Simulation summary

Within r2SCAN shifted to the HSE06 gap, trigonal magnesium ditantalate in P321 is found to have a n(E ⊥ c) at 589 nm of 2.14 and a n_c(589 nm) of 2.23. In experiments on MgTa2O6 (P42/mnm), the refractive index is 2.07 (in the basal plane, direct focusing in a polarizing microscope) and the refractive index is 2.18 (along c, direct focusing in a polarizing microscope).

Within r2SCAN+rVV10 shifted to the HSE06 gap, monoclinic ThCu2Ba2Se5 in C2/m is found to have a refractive index at 589 nm for light polarized at 5° to a of 2.77, an index of refraction at 589 nm almost perpendicular to the ab-plane of 2.92 and a refractive index for 589 nm light polarised parallel to the b-axis of 2.93.

monoclinic SrBaGeSe4 in P21/m was studied in r2SCAN+rVV10 shifted to the HSE06 gap, where its refractive index at 589 nm for light polarized at 29° to a equals 2.49, its principal index of refraction at λ = 589 nm with vibration direction 11° from c equals 2.53 and its refractive index for 589 nm light polarised parallel to the b-axis equals 2.55.

Rb2Ca2SbP in P4mm was studied in r2SCAN+rVV10 shifted to the HSE06 gap, where its n(E ⊥ c) at 589 nm equals 2.76 and its n_c(589 nm) equals 2.80.

Within r2SCAN+U+rVV10 shifted to the HSE06 gap, trigonal MnCdPbCl6 in P-31c is found to have a n(E ⊥ c) at 589 nm of 1.98 and a n_c(589 nm) of 1.97.

Zn2WO4 in C2/c was studied in r2SCAN+U shifted to the HSE06 gap, where its principal index of refraction at λ = 589 nm with vibration direction 52° from c equals 2.91, its refractive index for 589 nm light polarised parallel to the b-axis equals 2.91 and its refractive index at 589 nm for light polarized at 27° to a equals 3.49.

Within r2SCAN shifted to the HSE06 gap, monoclinic MoZnCa2O6 in P21/c is found to have a principal index of refraction at λ = 589 nm with vibration direction 11° from c of 2.32, a refractive index at 589 nm for light polarized at 46° to a of 2.34 and a refractive index for 589 nm light polarised parallel to the b-axis of 2.35.

Cu2NiMn3(PO4)6 in P1 was studied in r2SCAN+U shifted to the HSE06 gap, where its principal index of refraction at λ = 589 nm with vibration direction 54° from c equals 2.18, its index of refraction at 22° to the b-axis for a wavelength of 589 nm equals 2.24 and its refractive index at 589 nm for light polarized at 29° to a equals 2.33.

Within r2SCAN+U shifted to the HSE06 gap, orthorhombic Cr2Ni3O8 in C2221 is found to have a n_a(589 nm) of 3.59, a refractive index for 589 nm light polarised parallel to the b-axis of 3.35 and a n_c(589 nm) of 2.84.

Within r2SCAN shifted to the HSE06 gap, orthorhombic WYN3 in Pmc21 is found to have a n_a(589 nm) of 3.01, a refractive index for 589 nm light polarised parallel to the b-axis of 3.11 and a n_c(589 nm) of 2.83.

Within r2SCAN+U shifted to the HSE06 gap, monoclinic W2TiCsO8 in C2/m is found to have a principal index of refraction at λ = 589 nm with vibration direction 42° from c of 1.85, a refractive index at 589 nm for light polarized at 44° to a of 1.90 and an index of refraction at 15° to the b-axis for a wavelength of 589 nm of 1.94.

monoclinic Ti2O(AsO4)2·H2O in C2 was studied in r2SCAN shifted to the HSE06 gap, where its principal index of refraction at λ = 589 nm with vibration direction 14° from c equals 1.94, its refractive index for 589 nm light polarised parallel to the b-axis equals 1.96 and its refractive index at 589 nm for light polarized at 42° to a equals 1.99.

monoclinic Co3Tl2F8 in C2/m was studied in r2SCAN+U+rVV10 shifted to the HSE06 gap, where its refractive index n for 589 nm light polarised nearly normal to the b–c plane equals 1.68, its principal index of refraction at λ = 589 nm with vibration direction 7° from c equals 1.71 and its refractive index for 589 nm light polarised parallel to the b-axis equals 1.73.

Li5ReO6 in C2/m was studied in r2SCAN shifted to the HSE06 gap, where its principal index of refraction at λ = 589 nm with vibration direction 51° from c equals 2.28, its refractive index for 589 nm light polarised parallel to the b-axis equals 2.29 and its refractive index at 589 nm for light polarized at 31° to a equals 2.33.

monoclinic AlBiS3 in P21/c was studied in r2SCAN+rVV10 shifted to the HSE06 gap, where its n(589 nm, E ⊥ ab) equals 2.81, its refractive index for 589 nm light polarised parallel to the b-axis equals 2.97 and its n_a(589 nm) equals 3.14.

Within r2SCAN+U+rVV10 shifted to the HSE06 gap, rhombohedral CrIn3Cl6 in R-3c is found to have a n(E ⊥ c) at 589 nm of 2.51 and a n_c(589 nm) of 2.45.

Within r2SCAN shifted to the HSE06 gap, orthorhombic TaLu3O7 in Cmcm is found to have a n_a(589 nm) of 2.09, a refractive index for 589 nm light polarised parallel to the b-axis of 2.10 and a n_c(589 nm) of 2.06.

Within r2SCAN shifted to the HSE06 gap, Li6NI2Br in I4/m is found to have a n(E ⊥ c) at 589 nm of 2.05 and a n_c(589 nm) of 2.06.

Within r2SCAN+U+rVV10 shifted to the HSE06 gap, monoclinic CoSeO3·H2O in P21/c is found to have a n(589 nm, E ⊥ ab) of 1.76, a n_a(589 nm) of 1.86 and a refractive index for 589 nm light polarised parallel to the b-axis of 1.91.

Within r2SCAN+rVV10 shifted to the HSE06 gap, α-selenious anhydride is found to have a n(E ⊥ c) at 589 nm of 1.99 and a n_c(589 nm) of 2.10. In experiments on it, the refractive index is 1.76 (at 589 nm, in the basal plane) and the refractive index is 1.76 (at 589 nm).

monoclinic GaPbCl3 in C2/m was studied in r2SCAN shifted to the HSE06 gap with spin–orbit coupling, where its refractive index at 589 nm for light polarized at 6° to a equals 2.19, its refractive index for 589 nm light polarised parallel to the b-axis equals 2.21 and its index of refraction at 589 nm almost perpendicular to the ab-plane equals 2.24.

Within r2SCAN+rVV10 shifted to the HSE06 gap, trigonal Sr2RaPo3 in P-3m1 is found to have a n(E ⊥ c) at 589 nm of 2.85 and a n_c(589 nm) of 2.89.

monoclinic Ti2InBr8 in C2/m was studied in r2SCAN+U+rVV10 shifted to the HSE06 gap, where its refractive index at 589 nm for light polarized at 33° to a equals 1.03, its refractive index for 589 nm light polarised parallel to the b-axis equals 1.99 and its principal index of refraction at λ = 589 nm with vibration direction 39° from c equals 2.30.

Within r2SCAN shifted to the HSE06 gap, orthorhombic Yb4Ge3O9F6 in Cmcm is found to have a n_a(589 nm) of 1.69, a refractive index for 589 nm light polarised parallel to the b-axis of 1.68 and a n_c(589 nm) of 1.65.